Computed values

| compound | symmetry | experiment | method | K_0 [GPa] |
|---|---|---|---|---|
| BaBiCuTe3 | P21/m | - | r²SCAN+rVV10 | 36 |
| Pd6PtBi | P4/mmm | - | r²SCAN | 172 |
| hexagonal perovskite cesium copper trichloride | P6122, hexagonal | bulk modulus = 17 GPa (distorted hexagonal perovskite, 300 K, synchrotron powder XRD in diamond anvil cell) | r²SCAN+rVV10 | 19 |
| ZnV3O8 | Iba2 | - | r²SCAN+U | 121 |
| CaPdZn2 | Cmcm, orthorhombic | - | r²SCAN | 62 |
| PPtTm | P-6m2, hexagonal | - | r²SCAN | 143 |
| Ca5LaAg6 | Cmmm | - | r²SCAN | 43 |
| ordered Sn0.75Ge0.25 | P-4m2, tetragonal | - | r²SCAN | 48 |
| Sc3MnPt4 | P4/mmm | - | r²SCAN | 154 |
| Ag2Al3Sr | P6/mmm, hexagonal | - | r²SCAN | 76 |
| Ir3Mo3Rh2 | Immm, orthorhombic | - | r²SCAN | 319 |
| molybdenum(III) metaphosphate | Cc, monoclinic | - | r²SCAN+U | 52 |
| Co3Sn(PO4)4 | Pm | - | r²SCAN+U | 61 |
| Fe3Ge4 | C2/m, monoclinic | - | r²SCAN | 108 |
| In4PtY5 | P4/mmm, tetragonal | - | r²SCAN | 68 |
| Co3Ni3V2 | Pmmm, orthorhombic | - | r²SCAN | 200 |
| AsCuFLa | P4/nmm, tetragonal | - | r²SCAN | 103 |
| BaBi12Pt4 | Im-3, cubic | - | r²SCAN+rVV10 | 75 |
| Co4IrNi7 | P-1, triclinic | - | r²SCAN | 228 |
| AgBa2Ga | R3m, rhombohedral | - | r²SCAN+rVV10 | 14 |
| Ag2Al9La3 | Immm, orthorhombic | - | r²SCAN | 77 |
| Hf2Zn3Zr3 | Immm, orthorhombic | - | r²SCAN | 109 |
| ScZrCu4Ga2 | P-6m2 | - | r²SCAN | 126 |
| BNiRh2Y | P4/mmm, tetragonal | - | r²SCAN | 186 |
| Rh2GaAl8 | C2/m | - | r²SCAN | 123 |
| VMn2Co5 | I4/mmm | - | r²SCAN | 166 |
| CuAl2CrTi2S8 | Cm | - | r²SCAN | 96 |
| hexagonal sodium bismuthide | P63/mmc, hexagonal | - | r²SCAN+rVV10 | 20 |
| indium monosulfide | Immm, orthorhombic | - | r²SCAN+rVV10 | 42 |
| PtZnZr4 | I422, tetragonal | - | r²SCAN | 125 |
| FeIr2 | Cmcm, orthorhombic | - | r²SCAN | 282 |
| Fe2Ni9Ga | P4/mmm | - | r²SCAN | 208 |